DFT results

CN3Ti2V2 (Cmmm), uniaxially strained by +1.2% along [001]
functional: r²SCAN
length of lattice vector a: 5.910 Å
b-axis length: 8.365 Å
c-axis lattice parameter: 3.001 Å
ρ: 5.633 g/cm^3
average nearest-neighbor distance ⟨dNN⟩: 2.061 Å
distance from titanium to the closest atom in its first coordination shell: 2.078 Å

Al2As3In2N (Amm2), strained +6.75% in shear between [100] and [001]
functional: optB88-vdW
remark: doubtful: the average over energy may be far from the value at the Fermi level itself, and can even change the other way
D(E) averaged from about 0.2 eV below to about 0.2 eV above EF: 0.137 states/eV per atom

Al3Ga2N5 (C2/m)
functional: SevenNet-l3i5 (machine-learned potential)
volume per atom: 8.9 Å^3/atom

ScCuTe2 (R-3m)
functional: HISS
computed min. direct gap: 2.074 eV

Cd12Ta (Im-3)
functional: r²SCAN
D(E) averaged from about 0.4 eV below to about 0.4 eV above EF: 0.383 states/eV per atom

FeAlSn (I4mm), on the lattice of FeAlGe
functional: SCAN
computed band gap: 0.00 eV

Ag2BaMnSe4 (I222)
functional: GGA-PBEsol
heat of formation: -0.63 eV per atom

Mo2Pt2Se10V (P-3m1)
functional: r2SCAN+rVV10
remark: doubtful: it includes the strain energy of another functional's geometry
heat of formation: -0.47 eV per atom

GePtSiV (P4mm)
functional: HSE
remark: doubtful
Fermi-surface average of vF: 4.181 10⁵ m/s

Hg2NaSb2Tl (P-3m1)
functional: GGA-PBEsol
c44: 14.20 GPa
ν (Hill average): 0.301
vL (polycrystal): 2.222 km s⁻¹
aggregate shear-wave velocity VS: 1.186 km s⁻¹
Debye characteristic temperature from elastic data: 129.9 K

SrNiMnGe2 (I-4m2)
functional: MACE-MPA-0 (machine-learned potential)
volume per atom: 18.7 Å^3/atom

F4Ta (I4/mmm)
functional: rVV10
volume per atom: 13.2 Å^3/atom

FeO2Pd (R-3m), in the unit cell of PdCoO2
functional: r²SCAN
average nearest-neighbor distance ⟨dNN⟩: 1.928 Å
avg. NN distance at the Fe site (6 neighbors): 1.921 Å

HgPbS4Sn2 (P2/m)
functional: SCAN+rVV10
computed band gap: 0.00 eV

Al2Ir3Mn (P-3m1), at p = 15 GPa
functional: vdW-DF-C09
magnetization M: 0.67 μ_B/atom

BaO3Sn (R-3m)
functional: LDA
heat of formation: -2.52 eV per atom

MgN2Ti (I41/amd)
functional: LDA
volume per atom: 9.3 Å^3/atom

AlAs7Ga6InSb (Cm), uniaxially strained by -1.5% along [001]
functional: PET-OMat-S (machine-learned potential)
elastic strain energy: 1.560 meV/atom
tension-positive uniaxial stress: -1.334 GPa

Cu3Pt (Pmm2)
functional: PET-OMat-S (machine-learned potential)
heat of formation: -0.10 eV per atom
experimental value: Cu3Pt (Pm-3m): formation enthalpy -0.112 eV per atom

Bi4STe5 (Cm)
functional: LDA
remark: doubtful: it includes the strain energy of another functional's geometry
heat of formation: -0.24 eV per atom

Pt3S4Se4Sn (P3m1)
functional: SCAN+rVV10
heat of formation: -0.52 eV per atom

C5Si3TaTi (Cm)
functional: GGA-PBEsol
volume per atom: 11.5 Å^3/atom

C10H10Cl2HgN6O2 (P-1), at 6 GPa
functional: DD-RSH-CAM
computed band gap: 4.45 eV

CsCl-type BaS, at p = 6 GPa
functional: r²SCAN
volume per atom: 25.5 Å^3/atom
experimental value: BaS (Fm-3m) at ambient pressure: volume 32.58 Å³/atom (diffraction)

In3N2Sn2Ti (P3m1)
functional: r²SCAN
D(E) averaged from about 0.2 eV below to about 0.2 eV above EF: 0.396 states/eV per atom

C2CrLa (Amm2), ferromagnetic alignment
functional: PBEsol+SOC
magnetization M: 0.29 μ_B/atom

GdCuSi (P63/mmc)
functional: LDA+U+SOC
D(E) averaged from about 0.2 eV below to about 0.2 eV above EF: 0.395 states/eV per atom
maximum spin magnetic moment on a single atom: 6.877 Bohr magnetons
highest atom-resolved orbital moment mL in absolute value: 0.008 Bohr magnetons

BaCaHf2O6 (Fm-3m), on the lattice of BaSrHf2O6
functional: LDA
electron effective mass: 0.47 m0

V8Ga4BC3 (R3m), +1.6% biaxial strain in the (0001) plane, other dimensions held
functional: r²SCAN
remark: doubtful
elastic strain energy: 7.750 meV/atom

C16H4Br4N4 (P-1)
functional: HSE06+D3
remark: doubtful
directionally averaged hole effective mass (harmonic mean): 1.062 m0

FeO6RuSb2 (Cm), uniaxially strained by -4.5% along [100]
functional: r²SCAN
volume per atom: 13.1 Å^3/atom

V7Cr6 (R-3m)
functional: GGA-PBEsol
D(E) averaged from about 0.4 eV below to about 0.4 eV above EF: 1.017 states/eV per atom